Calculated properties

According to PET-OMAD-S (machine-learned potential), Bi2TiAlO6 [P4/mmm] has a volume of 11.4 Å³/atom.

According to PBE+D3(BJ), GaB3N2P2 [Cm] has a volume of 12.0 Å³/atom.

According to HSEsol, Tl3Ga3Se5Te [Cm] has a calculated band gap of 0.45 eV.

According to r²SCAN, SnWO5 [Pm] (under uniaxial strain of +3.6% in the [001] direction, other dimensions fixed) (remark: doubtful) has a mean electron effective mass of 0.44 m_e.

At the WC level, Na3Sb [Pmm2] (remark: doubtful) shows a density of states within about 0.2 eV of the Fermi level of 0.234 states/eV per atom and a mean Fermi velocity of 6.480 10⁵ m/s.

At the GGA-PBEsol level, Zr2InC MAX phase (under biaxial strain of -1.5% in the (0001) plane) shows a density of states within about 0.2 eV of the Fermi level of 0.284 states/eV per atom, an energy relative to the unstrained cell of 8.398 meV/atom and a mean in-plane stress, positive in tension of -4.735 GPa.

At the PET-MAD-S 1.6 (machine-learned potential) level, Zr3TiO8 [I-42m] shows a volume of 11.1 Å³/atom.

According to HSE03, K5NaS3 [P-62m] (fixed K5NaSe3 cell) has a calculated smallest direct gap of 1.860 eV.

According to GGA-PBE, Ru (under biaxial strain of +1% in the (0001) plane) has a calculated band gap of 0.00 eV. In the lab, unstrained Ru (P63/mmc) shows a band gap of 0 eV (a metal, no gap).

At the GGA-PBEsol level, TlLuS2 [R-3m] shows a calculated smallest direct gap of 2.359 eV.

According to GGA-PBE, Sr6Ru2ZnO12 [C2/m] (under biaxial strain of +0.75% in the (001) plane) has a lattice constant a of 16.80 Å, a lattice constant b of 5.594 Å, a lattice constant c of 6.950 Å, a density of 5.472 g/cm³, a mean distance to the nearest neighbour of 2.119 Å and a shortest distance from Zn to its first shell of neighbours of 2.091 Å.

According to LDA+U, LiCoO2 [P4/mmm] has a calculated band gap of 0.00 eV.

At the GGA-PBEsol level, In6P5As [C222] shows a formation energy of -0.20 eV/atom.

According to r²SCAN, ScAgSTe [Pmm2] (remark: doubtful: the gap is so narrow that the bands may be inverted) has a hole mass (harmonic mean over directions) of 0.565 m_e.

According to HSE06@PBE, HgCd4Te5 [I-4] (fixed HgZn4Te5 cell) has a calculated smallest direct gap of 1.608 eV. Experimentally, unstrained HgCd4Te5 (alloy, F-43m) has a band gap of 1.05 eV (300 K, optical transmission).

According to GGA-PBEsol, cubic ZrC has a volume of 12.7 Å³/atom. Experiment gives it a volume of 12.98 Å³/atom (298 K, diffraction).

At the r2SCAN+D4 level, cristobalite-type BPO4 [I-4] (+1% uniaxial strain along [100]) (remark: doubtful) shows a hole mass (harmonic mean over directions) of 3.638 m_e.

At the GGA-PBEsol level, CsAlSe2 [Fd-3m] shows a bulk modulus of 31 GPa.

At the GGA-PBE level, a free-standing 2D crystal of ScGe2SbS5 (remark: doubtful) shows an electron affinity of 5.68 eV.

At the LDA level, Sn3N4 [I-43d] shows a lowest optical phonon at the zone centre (negative if imaginary) of 89.20 cm⁻¹.

According to LDA, Hf3SnSe8 [P-3m1] (under biaxial strain of +1.6% in the (0001) plane) has a density of states within about 0.4 eV of the Fermi level of 0.217 states/eV per atom.

According to GGA-PBE, MnCr2O4 [Fd-3m] has a largest spin moment on one atom of 3.807 μB.

According to GGA-PBEsol, MgZnAl4O8 [F-43m] has a volume of 9.5 Å³/atom.

According to Stillinger-Weber (force field), Zn2Hg2S2TeSe [Pm] (under biaxial strain of -0.5% in the (001) plane) has a volume of 25.2 Å³/atom.

At the GGA-PBEsol level, SnSi5C6 [C2] (at 5 GPa) shows a volume of 10.9 Å³/atom.

At the GGA-PBEsol level, Co4GeSi3 [R3] shows a volume of 10.9 Å³/atom.

According to PET-OMAD-S (machine-learned potential), Mg4SeTe3 [P3m1] has a volume of 31.4 Å³/atom.

At the GGA-PBEsol level, alpha-LiFeO2-type LiInO2 ((001) biaxial strain, ε∥ = +3.6%, ε⊥ = 0) (remark: without LO-TO splitting) shows a highest zone-center phonon frequency of 488 cm-1.

According to GGA-PBE, Sc4CdAs4S [R3m] has a hole mass (harmonic mean over directions) of 2.152 m_e.

At the LDA level, wurtzite CdO [P63mc] shows a bulk modulus of 114 GPa. In experiments on CdO (halite, Fm-3m), the bulk modulus is 148 GPa (static compression).

At the r²SCAN level, Hf4Ni3P8 [P-4m2] shows a density of states within about 0.4 eV of the Fermi level of 0.362 states/eV per atom.

According to PBE+D3, rutile ZnF2 [P42/mnm] (+1.5% uniaxial strain along [001]) has a mean electron effective mass of 0.43 m_e.